HSEsol run on zinc-blende AlAs(110), 8.0 Å film finished: calculated bandgap = 1.8 eV; vs measured: bulk AlAs (F-43m): band gap 2.16 eV
HSE06@PBE run on GaInP2(100) (space group Pmn21), 6.0 Å film finished: calculated bandgap = 1.2 eV; vs measured: GaInP2 (phase not stated): band gap 1.83 eV (p-type layer in tandem cell)
r2SCAN run on Al2GaP3 (space group I-4m2) finished: calculated bandgap = 1.9 eV
LDA run on ScInGe2Sb2Te8 (space group R3m) finished: calculated bandgap = 0.0 eV
r2SCAN run on TaW, slab cut parallel to the (100) plane, about 11 Å thick, with Ti for the outermost Ta finished: calculated bandgap = 0.0 eV
HSE06@PBE run on Cd4MgO6Zn (space group C2) finished: calculated bandgap = 1.6 eV
BLYP run on Si6TaVW(110) (space group I4mm), 6.8 Å film finished: calculated bandgap = 0.0 eV
PBE0@PBE run on PtS2Se2Zr (space group Pm), 2D sheet, 4 layers finished: calculated bandgap = 1.5 eV